crystal & symmetry & case & method & remark & volume per atom [Å3/atom] & experimental value \\
\hline
C38H22 & P21/c & at 1 GPa & r²SCAN+D3(BJ) & - & 9.5 & C38H22 (P21/c) at ambient pressure: volume 10.64 Å³/atom (173 K, diffraction) \\
Pb₂Cr₃As₂O₂ & I-4m2 & -1% (001) biaxial strain & hybrid DFT (HSE06) & doubtful & 17.4 & - \\